formula & space group & system & functional & remark & result & expt. \\
\hline
InSiTe$_3$ & P-31m & magnesium incorporated on the indium sublattice (MgIn), 1 in 6 & r2SCAN+D4 & doubtful: it includes the strain energy of another functional's geometry & ΔE$_{sub}$ -0.51 eV & - \\
intermetallic SrPd$_2$In & P6$_3$/mmc & - & GGA-PBEsol & - & atomic volume 23.0 A^3/atom & - \\
S$_5$Sc$_5$Si (100) surface & C2/m & 5.5 Å film & r²SCAN & - & nearest-neighbor distance averaged over all atoms 2.558 Å; z$_{max}$ − z$_{min}$ of the slab's atomic positions 3.989 Å; minimum nearest-neighbour distance 2.475 Å & - \\
Ge$_2$Hf$_3$Ni$_2$Si$_2$ & Cm & - & GGA-PBEsol & - & ΔE$_f$ -0.73 eV per atom & - \\
Hf4TiCN4 & I4/m & neutral Ti-on-Hf antisite, 30-atom cell & r²SCAN & - & average nearest-neighbor outward relaxation at the defect site -0.010 Å; largest atomic shift in the host crystal 0.068 Å & - \\
hafnium tantalum molybdenum carbide (HfTa$_2$MoC$_4$) & C2/m & (010) face, 7.9 Å film & GGA-PBEsol & - & electron work function 3.97 eV & - \\
FH$_2$La & P6$_3$mc & - & r²SCAN & - & atomic volume 12.6 A^3/atom & - \\
Y3Cu4Si2 & C2/m & (110) surface, 7.6 Å film & r²SCAN & - & calculated band gap 0.00 eV & - \\
Mn6Fe3Co2Ni & Cm & - & MEAM (force field) & - & atomic volume 11.8 A^3/atom & - \\
Ti4AgZn & P4/mmm & - & GGA-PBEsol & - & elastic constant C$_{33}$ 148.4 GPa; elastic constant C$_{44}$ 97.30 GPa; Poisson's ratio (Hill) 0.312; speed of sound (longitudinal, polycrystalline) 5.600 km s⁻¹; transverse elastic wave velocity in the polycrystal 2.926 km s⁻¹; Debye temperature Θ$_D$ from the average sound velocity 385.6 K & - \\
intermetallic TaNbRu$_4$Rh$_2$ & P4/mmm & tungsten incorporated on the niobium sublattice (WNb), 1 in 4 & r²SCAN & - & a-axis length 5.451 Å; unit cell dimension c 3.883 Å; average distance from the dopant site to its 12 nearest neighbors 2.705 Å; atomic volume change ΔΩ/Ω$_0$ -0.379 % & - \\
zirconium tin sulfide (ZrSnS$_4$) & - & two-dimensional structure & r²SCAN & - & ionisation energy 6.94 eV & - \\
intermetallic Ba$_2$Pd$_4$ZnIn$_3$ & C222 & - & optB88-vdW & - & electronic density of states near the Fermi level (within about 0.4 eV) 0.525 states/eV per atom & - \\
rubidium selenide (RbSe$_3$) & P-1 & - & MS-B86bl & doubtful: it includes the strain energy of another functional's geometry & ΔE$_f$ -0.52 eV per atom & - \\
A15 SiV$_3$ & - & - & r²SCAN & - & a-axis length 4.678 Å & a = 4.732 Å (diffraction) \\
AuBa$_2$BrO$_2$ & R-3m & sulfur incorporated on the bromine sublattice (SBr), 1 in 4 & GGA-PBEsol & - & ΔE$_{sub}$ 2.44 eV & - \\